Calculated properties

## orthorhombic SnHfO4 (Pmn21), at a pressure of 20 GPa
SCAN results
calculated min. direct gap: 4.090 eV

## monoclinic WK2O4 (C2/m), at a pressure of 3 GPa
PBEsol results
lattice parameter a: 12.09 angstrom
lattice parameter b: 5.873 angstrom
cell parameter along the c axis: 7.235 angstrom
mass per unit volume: 4.612 g/cm^3
mean distance to the closest neighbouring atom: 2.017 angstrom
minimum first-shell coordination distance d_min of O: 1.785 angstrom
lab value: WK2O4 (C2/m): a = 12.39, b = 6.105, c = 7.56 Å (crystal structure determination, on the paper's own axes); WK2O4 (monoclinic, C2/m) at ambient pressure: density 4.208 g/cm³